Simulation summary

formula & space group & case & method & remark & result & expt. \\
\hline
CHf$_4$NS$_2$ & P312 & - & PBE & doubtful & density of states within about 0.4 eV of the Fermi level 0.327 states/eV per atom & - \\
Ga2MoO6 & P42/mnm & - & PBE & - & formation energy -1.78 eV/atom & - \\
CaO$_6$Sn$_2$Sr & Pmma & Pmma-ordered, unlike-pair fraction 33% & r2SCAN & - & volume 13.0 Å³/atom & - \\
InGaN2 & P3m1 & +4.5% shear strain between [11-20] and [1-100] & PBEsol & doubtful: the gap is so narrow that the bands may be crossed or inverted & calculated smallest direct gap 0.057 eV & In0.5Ga0.5N (alloy, wurtzite, P63mc): band gap = 1.75 eV (film, 295 K, optical absorption) \\